First-principles data

When NbHf$_3$CN$_3$ (#156) is calculated with PBEsol (remark: without LO-TO splitting), the highest phonon wavenumber at q = 0 (without LO–TO splitting) is 706 cm-1. We ran PBEsol on silica (#1) (remark: without LO-TO splitting) and found that its highest phonon wavenumber at q = 0 (without LO–TO splitting) is 1175 cm-1. Experimentally, SiO2 (P42/mnm) has a highest zone-centre phonon of 966.2 cm⁻¹ (Raman). We ran r2SCAN on GaNiPdHf (#216) (remark: without LO-TO splitting) and found that its highest phonon wavenumber at q = 0 (without LO–TO splitting) is 168 cm-1. We ran r2SCAN on rock-salt titanium nitride (remark: without LO-TO splitting) and found that its highest phonon wavenumber at q = 0 (without LO–TO splitting) is 523 cm-1. We ran r2SCAN on C$_5$Si$_3$ (#8) (remark: without LO-TO splitting) and found that its highest phonon wavenumber at q = 0 (without LO–TO splitting) is 1003 cm-1. We ran r2SCAN on Sc$_6$SbAs$_3$Se$_2$ (#5) (remark: without LO-TO splitting) and found that its highest phonon wavenumber at q = 0 (without LO–TO splitting) is 267 cm-1. When Ga$_5$In$_3$Se$_5$S$_3$ (#156) (+0.75% biaxial strain in the (0001) plane) is calculated with HSE06+D3(BJ) (remark: without LO-TO splitting), the highest phonon wavenumber at q = 0 (without LO–TO splitting) is 327 cm-1. When HgCd$_2$S$_2$Te (#44) is calculated with r2SCAN (remark: without LO-TO splitting), the highest phonon wavenumber at q = 0 (without LO–TO splitting) is 271 cm-1. When Ni$_2$TaSi$_2$ (#139) is calculated with PBEsol (remark: without LO-TO splitting), the highest phonon wavenumber at q = 0 (without LO–TO splitting) is 564 cm-1. When Hf₂SSeTe₂ (P3m1) is calculated with optB88-vdW (remark: without LO-TO splitting), the highest phonon wavenumber at q = 0 (without LO–TO splitting) is 274 cm-1. We ran r2SCAN on PbCo$_4$Mn$_3$ (#139) (remark: without LO-TO splitting) and found that its highest phonon wavenumber at q = 0 (without LO–TO splitting) is 283 cm-1. When ZnFeLa$_2$O$_6$ (#148) (at 20 GPa) is calculated with r2SCAN (remark: doubtful; without LO-TO splitting), the highest phonon wavenumber at q = 0 (without LO–TO splitting) is 754 cm-1. We ran PBEsol on HgSnSrO$_2$Cl$_2$ (#8) (remark: without LO-TO splitting) and found that its highest phonon wavenumber at q = 0 (without LO–TO splitting) is 560 cm-1. When Ti$_3$S$_2$Se$_3$Te (#156) (+3.6% shear strain between [11-20] and [1-100]) is calculated with rVV10 (remark: without LO-TO splitting), the highest phonon wavenumber at q = 0 (without LO–TO splitting) is 333 cm-1. When Cu$_2$Hf$_3$ (#139) (at 4 GPa) is calculated with PBEsol (remark: without LO-TO splitting), the highest phonon wavenumber at q = 0 (without LO–TO splitting) is 197 cm-1. We ran optB88-vdW on hafnium diselenide (#166) (remark: without LO-TO splitting) and found that its highest phonon wavenumber at q = 0 (without LO–TO splitting) is 211 cm-1. We ran r2SCAN+D3(BJ) on calcium thioaluminate (#166) (+4.5% shear strain between [1-100] and [0001]) (remark: without LO-TO splitting) and found that its highest phonon wavenumber at q = 0 (without LO–TO splitting) is 599 cm-1. When B20 AlPt (#198) (+2.25% shear strain between [110] and [001]) is calculated with r2SCAN (remark: without LO-TO splitting), the highest phonon wavenumber at q = 0 (without LO–TO splitting) is 345 cm-1. We ran PBEsol on AlAg$_2$Sr$_2$ (#71) (remark: without LO-TO splitting) and found that its highest phonon wavenumber at q = 0 (without LO–TO splitting) is 232 cm-1. We ran MACE-MPA-0 (machine-learned potential) on PdK$_2$O$_2$ (#36) (remark: without LO-TO splitting) and found that its highest phonon wavenumber at q = 0 (without LO–TO splitting) is 412 cm-1. We ran PET-OMat-S+D3(BJ) (machine-learned potential) on beta-selenium dioxide (#26) (-1.6% biaxial strain in the (001) plane) (remark: without LO-TO splitting) and found that its highest phonon wavenumber at q = 0 (without LO–TO splitting) is 883 cm-1. When MoSi2-type Au$_2$Al is calculated with HSE06 (remark: without LO-TO splitting), the highest phonon wavenumber at q = 0 (without LO–TO splitting) is 193 cm-1. When In$_5$PN$_2$Sb$_2$ (#12) is calculated with PBEsol (remark: without LO-TO splitting), the highest phonon wavenumber at q = 0 (without LO–TO splitting) is 398 cm-1. When La$_2$AsTe (#123) (on the lattice of La2AsSe) is calculated with SevenNet-0 (machine-learned potential) (remark: without LO-TO splitting), the highest phonon wavenumber at q = 0 (without LO–TO splitting) is 171 cm-1.